DFT results

With PBE+D3, we obtain for BiSb3Te6 (#160) (uniaxial strain ∥ [1-100]: -3.6%) a cell volume per atom of 33.1 Å3/atom.

Calculations on Zn5MgS6 (#156) with GGA-PBEsol yield a cell volume per atom of 19.7 Å3/atom.

Calculations on WMoO4 (Cmmm) (-1.5% uniaxial strain along [010]) with GGA-PBE yield a cell volume per atom of 11.1 Å3/atom.

With GGA-PBEsol, we obtain for RuCo3NiSi10 (Cm) (at 8 GPa) a cell volume per atom of 12.5 Å3/atom.

Calculations on rhombohedral KNbO3 (R3m) (+0.5% uniaxial strain along [11-20]) with MACE-MPA-0 (machine-learned potential) yield a cell volume per atom of 13.7 Å3/atom. As measured, unstrained KNbO3 (P4mm) has a volume of 12.98 Å³/atom (diffraction).

Calculations on AlIn5As4P2 (#25) with GGA-PBEsol yield a cell volume per atom of 26.3 Å3/atom.

With GGA-PBE, we obtain for Co13Rh4La6 (#229) a cell volume per atom of 16.9 Å3/atom.

Calculations on AlGaIn4P6 (#8) (uniaxial strain ∥ [100]: -1.5%) with PET-MAD-S 1.6 (machine-learned potential) yield a cell volume per atom of 23.7 Å3/atom.

With GGA-PBEsol, we obtain for TiNbCo4Al2 (Pmm2) (-2% uniaxial strain along [001]) a cell volume per atom of 12.5 Å3/atom.

With PBE+D3(BJ), we obtain for ordered SnS1.5Se0.5 (#187) a cell volume per atom of 22.3 Å3/atom.

Calculations on Pb4Pd (#68) (uniaxial strain ∥ [010]: -1%) with MACE-MPA-0 (machine-learned potential) yield a cell volume per atom of 28.5 Å3/atom.

Calculations on SnGe2O6 (#5) (+1.2% (001) biaxial strain) with TPSS yield a cell volume per atom of 16.1 Å3/atom.